{"compound": "CuCrO2", "space_group": "P63/mmc", "system": "+0.75% biaxial strain in the (0001) plane", "method": "PBEsol", "V/N [Å³/atom]": 10.9, "experimental value": "unstrained CuCrO2 (P63/mmc): volume 10.92 Å³/atom (diffraction)"}
{"compound": "SnSi4", "space_group": "I-4m2", "method": "PET-MAD-S 1.6 (machine-learned potential)", "V/N [Å³/atom]": 22.8}
{"compound": "Au2PdSn4", "space_group": "#166", "method": "PBEsol", "V/N [Å³/atom]": 22.6}
{"compound": "Mo3Pt2", "space_group": "#194", "method": "SevenNet-0 (machine-learned potential)", "V/N [Å³/atom]": 18.5}
{"compound": "InNbP2O8", "space_group": "#12", "system": "external pressure of 3 GPa", "method": "PBEsol", "V/N [Å³/atom]": 14.0}
{"compound": "Y4InS3", "space_group": "#139", "method": "PBEsol", "V/N [Å³/atom]": 22.5}
{"compound": "Ga6AlP6As", "space_group": "#160", "system": "external pressure of 4 GPa", "method": "HSE06", "V/N [Å³/atom]": 19.9}
{"compound": "TiCoCu", "space_group": "#107", "system": "(001) in-plane biaxial strain of +2.4%", "method": "MACE-MPA-0 (machine-learned potential)", "V/N [Å³/atom]": 13.4}
{"compound": "Zr3Rh2PdAl3", "space_group": "#189", "method": "PET-OMat-S (machine-learned potential)", "V/N [Å³/atom]": 17.5}
{"compound": "FeCoNi6B4", "space_group": "Amm2", "system": "at 12 GPa", "method": "r2SCAN", "V/N [Å³/atom]": 8.3}
{"compound": "Cu2CdSiS4", "space_group": "Pmn21", "system": "-0.75% biaxial strain in the (010) plane", "method": "r2SCAN", "V/N [Å³/atom]": 19.0, "experimental value": "unstrained Cu2CdSiS4 (Pmn21): volume 19.24 Å³/atom (diffraction)"}
{"compound": "NbNiSi3", "space_group": "#65", "method": "r2SCAN+rVV10", "V/N [Å³/atom]": 14.1}